Simulation summary

Compound; Symmetry; System; Method; Remark; Result; experiment
Rb2KRhF6; Fm-3m; -; r²SCAN; -; average volume per atom 17.6 Å³/atom; volume 17.48 Å³/atom (diffraction)
Y2IrNiB2N2; P-4m2; neutral Y self-interstitial (Y(i)), 32 atoms per supercell, pure elements as reference; PBEsol; -; defect formation enthalpy ΔHf 7.98 eV; -
Ti2InAl(110); P4/mmm; t_film = 6.1 Å; PBEsol; -; electron work function 4.15 eV; -
TiHg; P4/mmm; -; MVS; -; "near-Fermi-level density of states (DOS, window half-width ≈ 0.2 eV) 0.629 states/eV per atom; mean magnitude of the group velocity on the Fermi surface 4.977 10⁵ m/s; spin polarisation near the Fermi level 17.74 %; largest local spin magnetic moment μ_spin 0.930 μ_B"; -
Ti5Ru6Al(001); Immm; t_film = 6.4 Å; PBEsol; -; specific surface energy 2.99 J/m²; -
V3Mo; Fm-3m; neutral vanadium monovacancy (v(V)) (next to 4 Mo and 4 V), 32-atom simulation cell; HSE06; -; near-Fermi-level density of states (DOS, window half-width ≈ 0.4 eV) 0.996 states/eV per atom; -
Hf2Zn; I4/mmm; Hf-site Zr (ZrHf), 1 out of 18; PBEsol; -; near-Fermi-level density of states (DOS, window half-width ≈ 0.4 eV) 0.752 states/eV per atom; -
Hf4NbC5; I4/m; (100) surface, 10.8 Å film; r²SCAN; -; "average distance from each atom to its closest neighbor 2.203 Å; film thickness measured between the outermost atomic centers 10.19 Å; separation of the closest pair of atoms 2.069 Å"; -
AgSn4Sb5; I4/mmm; neutral Ag-on-Sn antisite defect (AgSn) (site 1 of 2), 50-atom simulation cell; r²SCAN; doubtful: the cells may differ in a second way, such as a distortion that only some of them made, so their differences needn't come from the stated change; "average nearest-neighbor outward relaxation at the defect site -0.141 Å; max. displacement of host atoms 0.551 Å"; -
FeNi2; P-3m1; -; PBEsol; -; "unit cell dimension a 2.466 Å; unit-cell edge length c 6.062 Å"; -
CsRbSr2Sb2; P4mm; -; r²SCAN; -; "harmonic average of the effective mass of holes over crystal directions 0.858 m0; VRH shear modulus G 6.87 GPa; Hill-averaged Young's modulus 18.07 GPa; mixing energy relative to RbSrSb and CsSrSb in the P4/nmm structure 2.406 meV/atom; VRH Poisson's ratio 0.315; polycrystalline longitudinal sound velocity 2.612 km s⁻¹"; -
BaPd2InAl(100); P4/nmm; t_film = 4.6 Å; PBEsol; -; specific surface energy 0.77 J/m²; -
LaPtPdIn; R3m; -; PET-OMat-S (machine-learned potential); without LO-TO splitting; highest phonon wavenumber at q = 0 (without LO–TO splitting) 164 1/cm; -
Ga2Al3P5(100); C2; t_film = 12.9 Å; PBEsol+D3(BJ); -; electron affinity 4.48 eV; -
Sn2La3BiPb2O12; R3; -; MACE-MPA-0+D3(BJ) (machine-learned potential); -; formation enthalpy -2.35 eV per atom; -
Zr2Ni3Sn2; R3m; neutral Sn monovacancy (VSn) (7-fold site), 28-atom simulation cell; r2SCAN+SOC; -; near-Fermi-level density of states (DOS, window half-width ≈ 0.4 eV) 0.469 states/eV per atom; -